Computed values

CoCuAl (P3m1, no. 156) by PBEsol -> density of states at the Fermi energy 0.851 states/eV per atom, ⟨vF⟩ 2.538 10⁵ m/s, spin polarisation near the Fermi level -51.80 %, largest on-site spin moment 1.134 μB
SbVTe4 (P63/mmc) by optB86b-vdW -> density of states within about 0.4 eV of the Fermi energy 0.719 states/eV per atom, spin polarisation near the Fermi level 34.17 %, largest on-site spin moment 1.223 μB
Si5C4Ge (R3m) by LDA -> formation energy 0.44 eV/atom
Ga2AlPAs2 (P3m1, no. 156), biaxially strained by -0.75% in the (11-20) plane by PBEsol (remark: without LO-TO splitting) -> highest optical phonon frequency at Γ 418 cm⁻¹
Zr3Si3N8 (C2, no. 5) by mBJ (remark: doubtful) -> directionally averaged hole effective mass (harmonic mean) 1.681 mₑ
Ga3P2As (Imm2, no. 44) by PBE+D3 -> formation energy -0.41 eV/atom
Sr2GeCrO6 (P-3m1, no. 164) by SevenNet-l3i5 (machine-learned potential) -> lowest Γ-point phonon frequency excluding acoustic modes (imaginary reported as negative) -75.62 cm⁻¹
Ga5AlN6 (P3m1, no. 156), biaxially strained by +1.6% in the (0001) plane by PBEsol -> strain energy per atom 7.372 meV per atom, mean in-plane normal stress in the tension-positive convention 6.549 GPa
MoW3S8 (Imm2, no. 44), biaxially strained by -2% in the (010) plane by r²SCAN+rVV10 -> directionally averaged hole effective mass (harmonic mean) 0.786 mₑ, strain energy per atom 14.60 meV per atom, mean in-plane normal stress in the tension-positive convention -6.591 GPa
CdHgTe2 (P3m1, no. 156) by PBE -> elastic modulus C44 10.51 GPa, Hill-averaged Poisson ratio 0.336, longitudinal wave velocity of the polycrystalline aggregate 2.825 km/s, shear sound speed (polycrystalline) 1.404 km/s, Debye characteristic temperature from elastic data 141.3 K
Ru2FeNi (C2/m, no. 12), biaxially strained by -2.4% in the (001) plane by PW91 -> density of states within about 0.2 eV of the Fermi energy 1.069 states/eV per atom, ⟨vF⟩ 3.720 10⁵ m/s, spin polarisation near the Fermi level 2.68 %, largest on-site spin moment 2.204 μB
WSTe (R3m), at 4 GPa by vdW-DF-cx -> effective mass of electrons 0.41 mₑ
ScSiGeNbO8 (I-4m2) by SevenNet-l3i5 (machine-learned potential) -> lowest Γ-point phonon frequency excluding acoustic modes (imaginary reported as negative) 118.3 cm⁻¹
CoSb6Te2 (P-62m, no. 189), external pressure of 2 GPa by LDA -> density of states at the Fermi energy 0.630 states/eV per atom
LiNd2AgBi4 (P-4m2) by rSCAN -> magnetic moment per atom 0.82 μ_B/atom
PbSnO3 (lead metastannate) (P4mm, no. 99) by r²SCAN+rVV10 -> calculated smallest direct gap 3.123 eV [experimental value: PbSnO3 (Fd-3m): band gap 2.8 eV (powder, UV-vis diffuse reflectance)]